CsPbBr2I [P4/mmm], +1.6% biaxial strain in the (100) plane; PET-OMat-S (machine-learned potential) (remark: without LO-TO splitting); highest phonon wavenumber at q = 0 (without LO–TO splitting): 69 cm-1
ReNi4 [#87]; PBEsol; volume: 11.1 A^3/atom
HfNiSi [#216], ε_biax = +3% in the (001) plane; GW (G0W0 from PBE); computed minimum direct band gap: 1.739 eV
La2NiInSb4 [P-4m2]; PET-OMat-S (machine-learned potential) (remark: without LO-TO splitting); highest phonon wavenumber at q = 0 (without LO–TO splitting): 160 cm-1
Be2CrCo [#225]; MACE-MPA-0 (machine-learned potential); formation energy: -0.07 eV atom⁻¹
Pb2SSe [P3m1], on the lattice of Hg2SSe; MS2; computed minimum direct band gap: 1.016 eV [experiment: unstrained PbS0.5Se0.5 (alloy, Fm-3m): band gap 0.33 eV (300 K)]
SnMgO2 [#99]; PBE+D3(BJ); CBM effective mass: 0.50 m₀
ZrTa3Si4 [#47]; LAK; computed energy band gap: 0.00 eV
Ho2Mn3Os [#40]; PBE (remark: 4f levels left out); computed band gap on the k-point mesh, which may exceed the true gap (0 if below 0.1 eV): 0.00 eV
rhombohedral Pb3P2O8; HSE06@PBE; computed minimum direct band gap: 4.795 eV
PbZnTe2 [P-6m2]; PBEsol+D3; computed energy band gap: 0.25 eV
NiCo2Sn2 [#156]; MACE-MPA-0 (machine-learned potential); incompressibility: 128 GPa
Mn2AlO4 [#74], ε_biax = +0.5% in the (001) plane; PBE; ΔE vs. the undeformed cell: 0.400 meV/atom; mean in-plane stress σ∥ (positive = tensile): 1.255 GPa
YSc3In2N6 [#25]; PET-MAD-S 1.6+D3(BJ) (machine-learned potential); formation energy: -1.47 eV atom⁻¹
NbZrSi2O8 [I-4m2], +1.5% biaxial strain in the (110) plane; PBEsol; lattice parameter along the a axis: 6.579 Å; cell length c: 6.013 Å; density ρ: 4.702 g/cc; mean distance to the closest neighbouring atom: 1.719 Å; minimum distance from Zr to its nearest neighbors: 2.134 Å; first-shell Zr bond distance (max.): 2.262 Å
Fe2MnNi2 [#107]; rSCAN; computed energy band gap: 0.00 eV
wurtzite CdSe [#186], +1.5% (0001) biaxial strain, out-of-plane dimension fixed; PBEsol; wavenumber of the lowest-lying optical phonon at the Brillouin zone centre (negative if imaginary): 35.64 cm-1
ordered Hf0.5Zr0.5N [#166]; PBE (remark: doubtful: it includes the strain energy of another functional's geometry); E − E(P-3m1 ordering): -7.062 meV/atom
TiTe2, two-dimensional structure; r2SCAN (remark: doubtful); vacuum work function: 4.96 eV
InAl5N6 [#8]; PBE (remark: doubtful); hole conductivity effective mass (directional harmonic mean): 1.295 m₀
CaMgRb2F6 [#225], -0.5% axial strain in the [001] direction; PBE; ΔE vs. the undeformed cell: 0.114 meV/atom; applied uniaxial stress (σ > 0 for tension): -0.487 GPa
γ-AgI; PBE (remark: without LO-TO splitting); highest phonon wavenumber at q = 0 (without LO–TO splitting): 90 cm-1 [experiment: AgI (P63mc): highest zone-centre phonon 112 cm⁻¹ (nanostructure, Raman scattering)]
Ca3CdO4 [Cmmm], -0.5% uniaxial strain along [100]; HSE06@PBE; computed minimum direct band gap: 4.549 eV
fcc Ni; PBE; C12: 156.6 GPa; C44: 129.5 GPa; maximum local spin moment: 0.669 Bohr magnetons; Poisson's ratio (Hill): 0.292; longitudinal sound velocity vl (polycrystalline): 5.999 km s⁻¹; vt (polycrystal): 3.250 km s⁻¹ [experiment: C12 153 GPa (298 K), C44 122 GPa (single crystal, 298 K, zero magnetic field), ordered moment 0.6 μB (fcc, for Ni, 0 K, neutron diffraction), Poisson's ratio 0.31 (293 K), longitudinal speed of sound 5.63 km/s (polycrystal, 293 K), transverse speed of sound 2.98 km/s (polycrystal, ultrasonic)]
bulk Janus 3R-MoSSe, ε_biax = -1% in the (0001) plane; PBE+D3(BJ); ΔE vs. the undeformed cell: 2.910 meV/atom; mean in-plane stress σ∥ (positive = tensile): -2.582 GPa
Pb2HfTiO6 [Fm-3m]; r2SCAN; volume: 13.1 A^3/atom
Pb4SnSe5 [I4/mmm], -1.6% uniaxial strain along [001]; PBE; average lateral strain: 0.150 %
P2Se5 [#43]; BLYP (remark: doubtful: it includes the strain energy of another functional's geometry); formation energy: 0.17 eV atom⁻¹
CSi3 [#115], at 3 gigapascals; PBE (remark: without LO-TO splitting); highest phonon wavenumber at q = 0 (without LO–TO splitting): 628 cm-1
ordered MgS0.5Se0.5 [#166]; MACE-MPA-0 (machine-learned potential); incompressibility: 69 GPa
Ga2AlP2As [#119]; r2SCAN (remark: doubtful); CBM effective mass: 0.36 m₀
HfGeZr2S8 [#111]; PBE; computed minimum direct band gap: 0.771 eV